Q: What does GFN1-xTB (tight binding) give for titanium dioxide-II [Pbcn, orthorhombic] (under uniaxial strain of -0.5% in the [001] direction)?
A: The average volume per atom is 9 Å3/atom.
In experiments on unstrained TiO2 (P42/mnm), the volume is 10.39 Å³/atom (diffraction).

Q: What does MACE-MPA-0 (machine-learned potential) give for In<sub>3</sub>N<sub>2</sub>Sb [I-4m2, tetragonal]?
A: The average volume per atom is 21 Å3/atom.

Task: estimate the DFT-LDA result for copper(II) selenide [Pmmn, orthorhombic].
Answer: average volume per atom 17 Å3/atom
When CuSe (P63/mmc) is measured, the volume is 19.31 Å³/atom (diffraction).

Task: estimate the PET-OMAD-S+D3(BJ) (machine-learned potential) result for HgKRbO<sub>2</sub> [I4mm, tetragonal] (under uniaxial strain of +2.4% in the [001] direction).
Answer: average volume per atom 21 Å3/atom

Q: What does PBE+D3(BJ) give for In4Se3S [P3m1] (-0.75% biaxial strain in the (0001) plane)?
A: The average volume per atom is 28 Å3/atom.

Task: estimate the PET-OMat-S (machine-learned potential) result for rocksalt cadmium telluride.
Answer: average volume per atom 29 Å3/atom
In the lab, CdTe (F-43m) shows a volume of 34.01 Å³/atom (diffraction).

Task: estimate the r2SCAN meta-GGA result for ordered BaZr<sub>0.5</sub>Ti<sub>0.5</sub>O<sub>3</sub> [Fm-3m, cubic] (under uniaxial strain of +0.5% in the [110] direction).
Answer: average volume per atom 14 Å3/atom

Q: What does r2SCAN+rVV10 give for cubic perovskite barium ruthenate [Pm-3m, cubic]?
A: The average volume per atom is 13 Å3/atom.
Measurements on BaRuO3 (R-3m) find a volume of 13.78 Å³/atom (diffraction).

Task: estimate the Stillinger-Weber (force field) result for zinc sulfide [P3m1, trigonal].
Answer: average volume per atom 20 Å3/atom
Experiment gives ZnS (8-layer polytype, P63mc) a volume of 19.71 Å³/atom (diffraction).

Task: estimate the rev-vdW-DF2 result for CdPbTe<sub>2</sub> [Pmn2<sub>1</sub>, orthorhombic].
Answer: average volume per atom 34 Å3/atom

Q: What does PBE+U give for CrCoCuO<sub>4</sub> [Cmcm, orthorhombic]?
A: The average volume per atom is 11 Å3/atom.

Q: What does DFT (PBE) give for ordered ScIn<sub>0.5</sub>Ga<sub>0.5</sub>O<sub>3</sub> [P-3m1, trigonal]?
A: The average volume per atom is 13 Å3/atom.

Q: What does SevenNet-0 (machine-learned potential) give for titanium orthosilicate [P2, monoclinic] (under uniaxial strain of -3.6% in the [010] direction)?
A: The average volume per atom is 16 Å3/atom.

Q: What does GFN1-xTB (tight binding) give for Al<sub>2</sub>GaP<sub>2</sub>As [Cm, monoclinic] (+1% (001) biaxial strain)?
A: The average volume per atom is 22 Å3/atom.

Task: estimate the DFT-LDA result for AlB<sub>2</sub>N<sub>2</sub>P [Cm, monoclinic].
Answer: average volume per atom 13 Å3/atom

Task: estimate the r2SCAN meta-GGA result for ordered Mg<sub>0.25</sub>Cd<sub>0.25</sub>Zn<sub>0.5</sub>S [P3m1, trigonal] (P3m1 ordering, 20% unlike pairs).
Answer: average volume per atom 22 Å3/atom

Task: estimate the EAM (force field) result for NiPt<sub>2</sub>Fe [P4/mmm, tetragonal].
Answer: average volume per atom 13 Å3/atom

Q: What does DFT (PBE) give for L12 lanthanum tristannide?
A: The average volume per atom is 28 Å3/atom.
Experimentally, it has a volume of 27.34 Å³/atom (diffraction).

Task: estimate the EAM (force field) result for CuAl3 [P4/mmm].
Answer: average volume per atom 16 Å3/atom

Q: What does DFT (PBEsol) give for strontium oxide [P6<sub>3</sub>/mmc, hexagonal] (starting from the P63/mmc structure)?
A: The average volume per atom is 17 Å3/atom.
When SrO (Fm-3m) is measured, the volume is 17.19 Å³/atom (298 K, diffraction).

Q: What does PET-MAD-S 1.6 (machine-learned potential) give for ordered Mo<sub>0.5</sub>W<sub>0.5</sub>Se<sub>3</sub> [P4mm, tetragonal]?
A: The average volume per atom is 32 Å3/atom.

Task: estimate the GFN1-xTB (tight binding) result for zincblende gallium arsenide [F-43m, cubic] (-2.4% (001) biaxial strain).
Answer: average volume per atom 23 Å3/atom
As measured, unstrained GaAs (F-43m) has a volume of 22.59 Å³/atom (diffraction).

Q: What does PBE+D3(BJ) give for Al<sub>3</sub>B<sub>5</sub>N<sub>8</sub> [P3m1, trigonal]?
A: The average volume per atom is 10 Å3/atom.

Task: estimate the rev-vdW-DF2 result for Ge<sub>2</sub>Ga<sub>2</sub>Te<sub>5</sub> [P-3m1, trigonal].
Answer: average volume per atom 27 Å3/atom

Q: What does PET-OMat-S (machine-learned potential) give for CuSi<sub>2</sub> [I4/mcm, tetragonal]?
A: The average volume per atom is 14 Å3/atom.

Q: What does DFT (PBEsol) give for CoPt2NiSi4 [Pm]?
A: The average volume per atom is 13 Å3/atom.

Q: What does PBEsol+D3 give for ordered Ga<sub>0.5</sub>Al<sub>0.5</sub>As [Pmn2<sub>1</sub>, orthorhombic]?
A: The average volume per atom is 23 Å3/atom.

Task: estimate the MACE-MPA-0 (machine-learned potential) result for MoW<sub>3</sub>VC<sub>4</sub>N [Cm, monoclinic] (under uniaxial strain of +2.25% in the [100] direction).
Answer: average volume per atom 10 Å3/atom

Q: What does DFT (PBEsol) give for Ba4AlGa3Si4H4 [P3m1]?
A: The average volume per atom is 20 Å3/atom.

Q: What does PBE+U give for CrAg<sub>2</sub>GeO<sub>5</sub> [P4/nmm, tetragonal]?
A: The average volume per atom is 14 Å3/atom.

Task: estimate the r2SCAN meta-GGA result for fluorite PrO<sub>2</sub> (under an applied pressure of 8 GPa).
Answer: average volume per atom 13 Å3/atom
In the lab, PrO2 (Fm-3m) at ambient pressure shows a volume of 13.08 Å³/atom (diffraction).

Task: estimate the revTPSS result for zincblende gallium nitride [F-43m, cubic].
Answer: average volume per atom 12 Å3/atom
In the lab, GaN (P63mc) shows a volume of 11.52 Å³/atom (diffraction).